Calculated properties

Compound & Symmetry & Case & lab value & Theory & Computed band gap [eV] \\
\hline
SnPdMgLi & P4̄2m, No. 111 & - & - & r²SCAN & 0.00 \\
Pt₂CoCr & P4/mmm, No. 123 & - & - & PBEsol+DMFT & 0.00 \\
MoLi₂Te₄ & I4̄2m, No. 121 & pressure: 4 GPa & - & DFT-LDA & 0.00 \\
HfSiO₄ & F4̄3m, No. 216 & ε_[110] = +1.2%, uniaxial & unstrained HfSiO4 (amorphous): band gap = 6.0 eV & GLLB-SC & 9.44 \\
Te & P2₁, No. 4 & - & Te (trigonal, P3121): band gap = 0.32 eV (quoted from earlier literature) & HSE12s & 0.59 \\
Ga₂ZnCuRh₄ & P4/mmm, No. 123 & P4/mmm site ordering, fraction of unlike pairs = 33% & - & vdW-DF-C09 & 0.00 \\
AuNb₃ & Pm3̄n, No. 223 & - & band gap = 0 eV (A15, a metal, no gap) & rMS-RPBEl & 0.00 \\
C25H20BrNO3 & P1 & - & - & HISS+SOC & 4.65 \\